First-principles data

crystal	symmetry	case	lab value	theory	remark	result
rhombohedral Hg$_{8}$S$_{3}$Se$_{5}$	R3m, No. 160	-	-	Stillinger-Weber (force field)	without LO-TO splitting	ω$_{max}$(Γ) 339 1/cm
Sc3Ag2Al	P-3m1	-	-	r²SCAN	-	V/N 20 Å³ per atom
monoclinic Sn$_{2}$Zn$_{2}$Se$_{3}$Te	C2, No. 5	-	-	MACE-MPA-0 (machine-learned potential)	doubtful: it relaxed to a cell whose proportions differ from the given one's by over 8%	V/N 29 Å³ per atom
Ta5Cr	C2/m	-	-	r²SCAN+rVV10	-	V/N 17 Å³ per atom
NbMo2	Cmcm	at 4 GPa	-	TM	-	DOS near E$_{F}$ (about ±0.2 eV) 0.505 states/eV per atom
rhombohedral ZrTi$_{3}$Mo$_{6}$Cr$_{2}$	R3m, No. 160	-	-	LDA	-	DOS near E$_{F}$ (about ±0.4 eV) 0.740 states/eV per atom
Ge2Pb7C	R3m	-	-	r²SCAN+rVV10	-	DOS near E$_{F}$ (about ±0.2 eV) 0.244 states/eV per atom
orthorhombic SnPb$_{3}$C$_{2}$Ge$_{2}$	Pmm2, No. 25	biaxial ε$_{∥}$ = +1.6%, (001) plane	-	r²SCAN	-	calculated bandgap energy 0.0 eV
HgAlTlSnBr4	Cm	-	-	HSE06	-	calculated smallest direct gap 1.768 eV
tetragonal Cu$_{2}$TlBSe$_{4}$	I$\bar{4}$, No. 82	-	-	HSE06	-	calculated bandgap energy 0.9 eV
B3NP2	Imm2	+1.5% uniaxial strain along [010]	-	HSE06	-	calculated smallest direct gap 1.980 eV
cubic V$_{3}$Fe	Pm$\bar{3}$n, No. 223	ε$_{biax}$ = -2.25% in the (001) plane, all other strains zero	-	GGA-PBEsol	-	calculated bandgap energy 0.0 eV
orthorhombic Al$_{3}$B$_{2}$As$_{5}$	Imm2, No. 44	at the lattice parameters of Al$_{3}$B$_{2}$P$_{5}$	-	r²SCANh	-	calculated smallest direct gap 0.949 eV
tetragonal Cu$_{2}$InAlS$_{4}$	I$\bar{4}$2m, No. 121	-	-	GGA-PBEsol	-	elastic stiffness constant C$_{13}$ 69.81 GPa; elastic stiffness constant C$_{33}$ 107.6 GPa; elastic stiffness constant C$_{44}$ 41.18 GPa; VRH Poisson's ratio 0.337; polycrystalline longitudinal sound velocity 5.409 km/s; transverse sound velocity v$_{t}$ of the polycrystalline aggregate 2.682 km/s
CaAl4O7	C2/c	-	volume = 12.42 Å³/atom (295 K, diffraction)	HSE06	-	V/N 12 Å³ per atom
tetragonal BeCdSi$_{2}$As$_{4}$	I$\bar{4}$, No. 82	-	-	WC	-	V/N 21 Å³ per atom
trigonal InAlN$_{2}$	P3m1, No. 156	+0.75% [0001] uniaxial strain	-	PBEsol on HSE06 bands with spin–orbit coupling	-	directionally averaged electron mobility at 300 K 869.9 cm² V⁻¹ s⁻¹; μ$_{n}$ (∥ stress, 300 K) 842.8 cm² V⁻¹ s⁻¹; average electron mobility perpendicular to the stress at 300 K 883.4 cm² V⁻¹ s⁻¹; Tr(μ$_{h}$)/3 at T = 300 K 33.33 cm² V⁻¹ s⁻¹; μ$_{h}$ along the stress axis at 300 K 0.485 cm² V⁻¹ s⁻¹; mean hole mobility transverse to the applied stress at 300 K 49.74 cm² V⁻¹ s⁻¹
tetragonal BaZn$_{2}$GeGa	I4mm, No. 107	-	-	HSE06	without LO-TO splitting	ω$_{max}$(Γ) 191 1/cm
orthorhombic Ga$_{2}$InAsSb$_{2}$	Imm2, No. 44	-	-	PET-MAD-S 1.6 (machine-learned potential)	-	K$_{0}$ 50 GPa
monoclinic Li$_{4}$H$_{2}$O$_{2}$BrCl	Pm, No. 6	-	-	GGA-PBEsol	doubtful	harmonic average of the effective mass of holes over crystal directions 0.648 m₀
orthorhombic WMoSi	Pmmn, No. 59	-	-	GGA-PBEsol	-	DOS near E$_{F}$ (about ±0.2 eV) 0.474 states/eV per atom; shear modulus (VRH average) 129.7 GPa; isotropic Young's modulus in the Voigt–Reuss–Hill (VRH) scheme 332.9 GPa; orientationally averaged unscreened plasma frequency 4.010 eV; product of resistivity and electron mean free path, averaged over directions 15.06 10⁻¹⁶ Ω m²; VRH Poisson's ratio 0.284
pyrochlore Ca$_{2}$Ta$_{2}$O$_{7}$	-	pressurized to 5 GPa	Ca2Ta2O7 (Fd-3m) at ambient pressure: volume = 12.67 Å³/atom (diffraction)	GGA-PBEsol	-	V/N 12 Å³ per atom
monoclinic Li$_{2}$SrBr$_{4}$	C2/m, No. 12	-	-	GGA-PBEsol	-	K$_{0}$ 11 GPa
trigonal CsNaPH	P3m1, No. 156	-	-	r²SCAN+D4	-	static dielectric constant ε$_{0}$ 9
Al2B3N5	Imm2	+2% biaxial strain in the (001) plane, other dimensions held	-	TM	-	strain energy per atom 11.45 meV/atom; mean biaxial stress (tension positive) 12.15 GPa
In2Ga3AlN6	P3m1	-	-	sX-LDA	-	calculated smallest direct gap 1.406 eV
orthorhombic PdAg$_{5}$	Cmmm, No. 65	-	-	EAM (force field)	-	lowest zone-center optical phonon frequency (negative if imaginary) 97.15 1/cm
Er3Sb2Te	P-3m1	-	-	GGA-PBEsol	-	ΔE$_{f}$ -1.3 eV/atom
rhombohedral La$_{2}$MnNiO$_{6}$	-	-	-	HSE06	-	ΔE$_{f}$ -2.7 eV/atom
layered LiCoO2	R-3m	+3.6% uniaxial strain along [1-100], other dimensions held	-	SCAN0	-	calculated smallest direct gap 5.842 eV
CaAuP	P63/mmc	-	-	LDA	-	ΔE$_{f}$ -1.0 eV/atom
tetragonal BaSrSn$_{2}$N$_{4}$	I$\bar{4}$, No. 82	-	-	PET-OMAD-S (machine-learned potential)	-	K$_{0}$ 85 GPa